[GGA-PBEsol] Ba4Ag2AsP (P2/m, no. 10) (remark: without LO-TO splitting): highest optical phonon frequency at Γ = 192 1/cm
[r2SCAN+D3(BJ)] Ga4Al4TeSe7 (P3m1), +2% uniaxial strain along [11-20], other dimensions held (remark: without LO-TO splitting): highest optical phonon frequency at Γ = 454 1/cm
[HSE] NiSi2P3 (Imm2, no. 44) (remark: without LO-TO splitting): highest optical phonon frequency at Γ = 536 1/cm
[rVV10] LuGeTe3 (P-31m, no. 162) (remark: without LO-TO splitting): highest optical phonon frequency at Γ = 268 1/cm
[r²SCAN] Cs2SiP2 (Ibam, no. 72) (remark: without LO-TO splitting): highest optical phonon frequency at Γ = 471 1/cm
[GGA-PBEsol] NbNi5 (Cmmm, no. 65) (remark: without LO-TO splitting): highest optical phonon frequency at Γ = 274 1/cm
[PET-OMat-S (machine-learned potential)] Nb2RuCu (Fm-3m, no. 225) (remark: without LO-TO splitting): highest optical phonon frequency at Γ = 173 1/cm
[PET-OMat-S (machine-learned potential)] V2PdN (R-3m, no. 166) (remark: without LO-TO splitting): highest optical phonon frequency at Γ = 631 1/cm
[HSE] antiperovskite Sc3InN (Pm-3m, no. 221), -3% uniaxial strain along [111] (remark: without LO-TO splitting): highest optical phonon frequency at Γ = 496 1/cm
[r2SCAN+D3(BJ)] α-N (Pa-3, no. 205), at 1.5 GPa (remark: without LO-TO splitting): highest optical phonon frequency at Γ = 2423 1/cm [experimental value: N2 (Pa-3) at ambient pressure: highest zone-centre phonon = 2328 cm⁻¹ (Raman)]
[SevenNet-0 (machine-learned potential)] ZnLaLuSiO6 (R3) (remark: without LO-TO splitting): highest optical phonon frequency at Γ = 720 1/cm
[r²SCAN] Mg2ZnCdO4 (I-4, no. 82) (remark: without LO-TO splitting): highest optical phonon frequency at Γ = 555 1/cm